DFT results

Within PBE, ordered W₀.₂₅Mo₀.₇₅N in P3̄m1 (-2% (0001) biaxial strain) is found to have an ε⊥ (normal to the (0001) plane) of 1.153 %. Within PBE+D3(BJ), TiSnS4 in P-3m1 (-2.4% biaxial strain in the (0001) plane) is found to have a frequency of the lowest Γ-point optical mode (negative values denote imaginary frequencies) of 35.41 1/cm. Re₂O₄Cl₅ in P1 (-0.75% (001) biaxial strain) was studied in r2SCAN+rVV10, where its maximum local spin moment equals 0.781 μB, its energy relative to the unstrained structure equals 0.374 meV atom⁻¹ and its ⟨σ∥⟩ (tension positive) equals -0.186 GPa. Within optB86b-vdW, MnAu₂ in I4/mmm (+0.8% (001) biaxial strain) is found to have a mean density of states in a window of roughly ±0.2 eV centred on EF of 0.340 states/eV per atom, an avg. Fermi velocity vF of 7.636 10⁵ m/s, a spin polarisation near the Fermi level of -7.30 %, a maximum local spin moment of 3.794 μB, an energy relative to the unstrained structure of 0.964 meV atom⁻¹ and a ⟨σ∥⟩ (tension positive) of 1.014 GPa. As measured, unstrained MnAu2 (tetragonal, I4/mmm) has an ordered moment of 3.04 μB (for Mn, 290 K). Within PBE, CuPt-ordered InAs₀.₅Sb₀.₅ is found to have an E_form of -0.16 eV per atom. Na₅CoSO₂ in P4/mmm (-1.5% (001) biaxial strain) was studied in revTPSS, where its net magnetization equals 0.22 μ_B/atom. Ni₃N₄ in Fd3̄m was studied in r2SCAN, where its E_form equals 0.54 eV per atom. Within PBE, a 2D sheet of ordered HfS₁.₅Se₀.₅ (uniaxially strained in-plane by +1.5%, normal to a shortest lattice vector) is found to have a lattice parameter along the a axis of 3.665 Å, a lattice parameter b of 6.454 Å, an avg. NN distance rNN of 2.573 Å, a separation of the outermost nuclei along the surface normal of 3.041 Å, a d_min(S–first shell) of 2.543 Å and a first-shell S bond distance (max.) of 2.567 Å. Within r2SCAN, cubic PbZrO₃ (remark: doubtful) is found to have a harmonic mean of the directional hole effective masses of 1.586 m_0. η-AuSn₄ in Ccce was studied in r2SCAN, where its lattice parameter along the a axis equals 6.492 Å, its lattice parameter b equals 12.04 Å, its lattice parameter c equals 6.535 Å, its mass per unit volume equals 8.737 g cm⁻³, its avg. NN distance rNN equals 2.892 Å and its d_min(Sn–first shell) equals 2.892 Å. As measured, it has a = 6.516 Å (298 K, Bond X-ray diffractometry, on the paper's own axes). As measured, AuSn4 (η, PtSn4 type, Aea2) has a density of 9.2 g/cm³. Within r2SCAN, antifluorite Na₂Te is found to have a mass per unit volume of 2.991 g cm⁻³, an avg. NN distance rNN of 3.151 Å, a lattice parameter along the a axis of 7.278 Å and a Na-site bond length averaged over the 4 nearest neighbours of 3.151 Å. In the lab, it shows a density of 2.9 g/cm³ and a = 7.314 Å (antifluorite). Within LDA, InAg3 in Fm-3m (remark: doubtful) is found to have an avg. Fermi velocity vF of 13.63 10⁵ m/s. Within PBEsol, KBe2BO3F2 in R32 is found to have a harmonic mean of the directional hole effective masses of 2.676 m_0. Within r2SCAN+D3(BJ), AlB₃N₃As in P3m1 (pressurized to 4 GPa) is found to have a volume of 10.3 Å^3/atom. ReMnPt₄Ga₂ in R3̄m was studied in r2SCAN, where its net magnetization equals 0.79 μ_B/atom. SnMgO₂ in Imma was studied in rev-vdW-DF2, where its first-shell O bond distance (max.) equals 2.229 Å.